Simulation summary

Formula, Symmetry, System, Method, Remark, Result, lab value
GaSb-I, -, +3.6% shear strain between [001] and [110], HISS, -, computed minimum direct energy gap 0.977 eV, "unstrained GaSb (sphalerite, F-43m): band gap = 0.72 eV"
AlIn2Sc2N5, R-3m, -, PBE0, -, computed minimum direct energy gap 3.684 eV, -
ZnLaPO, R-3m, on the lattice of YZnPO, HSE06, -, computed minimum direct energy gap 2.309 eV, unstrained ZnLaPO (P4/nmm): band gap = 1.5 eV (approximate)
BiInK2Cl6, R3, -, GLLB-SC, -, computed minimum direct energy gap 3.879 eV, -
ordered AlAs0.75Sb0.25, Pmm2, +0.5% biaxial strain in the (001) plane, PBEsol, -, computed minimum direct energy gap 0.784 eV, -
MoHfSe2Te2, P-3m1, on the lattice of HfZrSe2Te2, SCAN+rVV10, doubtful: the gap is so narrow that the bands may be crossed or inverted, computed minimum direct energy gap 0.406 eV, -
Y2MoO6, I-42m, on the lattice of Lu2MoO6, HSE06, -, computed minimum direct energy gap 5.393 eV, -
wurtzite ZnTe, -, +1% biaxial strain in the (11-20) plane, DD-RSH-CAM, -, computed minimum direct energy gap 2.358 eV, "ZnTe (P63mc): band gap = 2.3 eV (nanostructure, micro-photoluminescence of single nanowires at room temperature)"
Al2ScYN4, P2/m, +3.6% biaxial strain in the (001) plane, r2SCAN, -, computed minimum direct energy gap 1.234 eV, -
WSSe, P-6m2, +2.4% shear strain between [1-100] and [0001], HSE06+D3, -, computed minimum direct energy gap 1.344 eV; ΔE vs. the undeformed cell 0.488 meV atom⁻¹; τ 0.318 GPa, "WSSe (alloy, P63/mmc): optical gap = 1.77 eV (1 layer, micro-photoluminescence peak)"
ZnLiRbO2, P3m1, -, B1WC, -, computed minimum direct energy gap 3.106 eV, -
SnO2, Ibam, at 6 GPa, r2SCAN+D3(BJ), -, computed minimum direct energy gap 1.289 eV, "SnO2 (rutile, P42/mnm) at ambient pressure: band gap = 3.7 eV (0 K)"
Al3InSb3As, P3m1, -, HISS, -, computed minimum direct energy gap 0.620 eV, -
MgCd2SeTe2, P3m1, -, HSE06, -, computed minimum direct energy gap 1.383 eV, -
27R-SiC, R3m, +1.5% uniaxial strain along [1-100], r2SCAN0, -, computed minimum direct energy gap 5.216 eV, "unstrained SiC (3C, F-43m): smallest direct gap = 6.0 eV (298 K)"
TiMgN2, R-3m, at 4.5 GPa, r2SCAN, -, computed minimum direct energy gap 1.769 eV, -
LaSbS2F2, Pmn21, "+2.25% biaxial strain in the (001) plane, other dimensions held", HSE06, -, computed minimum direct energy gap 2.427 eV, -
Zn3Cd2S3Se2, Imm2, -, HSE06, -, computed minimum direct energy gap 2.183 eV, -
tetragonal NbYO4, I41/a, +1.5% uniaxial strain along [001], HSE06, -, computed minimum direct energy gap 5.665 eV, "unstrained NbYO4 (monoclinic fergusonite, C2/c): band gap = 4.56 eV (powder, 300 K, diffuse reflectance)"
MgCa2O3, Immm, at 1.5 GPa, CAM-B3LYP, -, computed minimum direct energy gap 9.213 eV, -
SnAgBr3, P1, -, TASK, -, computed minimum direct energy gap 3.520 eV, -
zinc-blende Si0.5Ge0.5, -, at 3 GPa, PBEsol, -, computed minimum direct energy gap 1.988 eV, -
SrC2, P42/mnm, -, evGW0@r2SCAN, -, computed minimum direct energy gap 5.113 eV, -
LuLa3S6, P3m1, -, SCAN0, -, computed minimum direct energy gap 4.077 eV, -